Computed values

La5Pb3As (P63/mcm) was studied in r2SCAN meta-GGA, where its bulk modulus B equals 51 GPa. Within r2SCAN meta-GGA, As₂Ga₄O₉ (Pbam, no. 55) is found to have a bulk modulus B of 107 GPa. Within DFT (PBEsol), MnFe3Al4 (P4/mmm) is found to have a bulk modulus B of 177 GPa. NaCu₆ScO₈ (sodium copper scandium oxide) (Pm-3, no. 200) was studied in r2SCAN+U, where its bulk modulus B equals 170 GPa. Within r2SCAN meta-GGA, the Tb-Al compound Tb₃Al (Pm-3m, no. 221) is found to have a bulk modulus B of 51 GPa. In experiments on Li2O2 (P63/mmc), the bulk modulus is 94.77 GPa (powder, synchrotron XRD in a diamond anvil cell to 57 GPa). Within r2SCAN+U+rVV10, hexagonal Li2O2 (P63/mmc) is found to have a bulk modulus B of 84 GPa. Within r2SCAN meta-GGA, W7Cr (R-3m) is found to have a bulk modulus B of 311 GPa. AgAs₂In₃Te₂ (P-4m2, no. 115) was studied in r2SCAN meta-GGA, where its bulk modulus B equals 49 GPa. Within r2SCAN meta-GGA, GeSi₃Ti₂ (C222₁, no. 20) is found to have a bulk modulus B of 141 GPa. Co5Al4Si (P4/mmm) was studied in r2SCAN meta-GGA, where its bulk modulus B equals 201 GPa. Within r2SCAN meta-GGA, Rh₄ZnSi₂ (rhodium zinc silicide) (P4/mmm, no. 123) is found to have a bulk modulus B of 229 GPa. CdClHO (P6₃mc, no. 186) was studied in r2SCAN+D4, where its bulk modulus B equals 48 GPa. Within r2SCAN meta-GGA, Gd2OSe2 (Pnma) is found to have a bulk modulus B of 71 GPa. Ca₃MoO₆ (calcium molybdenum oxide) (P2₁/c, no. 14) was studied in r2SCAN meta-GGA, where its bulk modulus B equals 130 GPa. AgScSe₂ (silver scandium selenide) (P-3m1, no. 164) was studied in r2SCAN meta-GGA, where its bulk modulus B equals 69 GPa. Within r2SCAN meta-GGA, YFe10Si2 (C2/m) is found to have a bulk modulus B of 130 GPa. antiperovskite AlCY₃ was studied in r2SCAN+rVV10, where its bulk modulus B equals 85 GPa. Tl₂BaO₂ (thallium barium oxide) (R-3m, no. 166) was studied in r2SCAN+rVV10, where its bulk modulus B equals 38 GPa. TaNb2Au (Cmmm) was studied in r2SCAN meta-GGA, where its bulk modulus B equals 187 GPa. monazite-type O₄SeSr was studied in r2SCAN meta-GGA, where its bulk modulus B equals 61 GPa. Within r2SCAN meta-GGA, Hg4Se3S (P-4m2) is found to have a bulk modulus B of 49 GPa. V₆C₅ (vanadium carbide) (P3₁12, no. 151) was studied in r2SCAN meta-GGA, where its bulk modulus B equals 250 GPa. Within r2SCAN+rVV10, Bi₂GeSe₄ (R3m, no. 160) is found to have a bulk modulus B of 35 GPa. Within r2SCAN meta-GGA, pyrochlore O₇Pr₂Sn₂ is found to have a bulk modulus B of 178 GPa.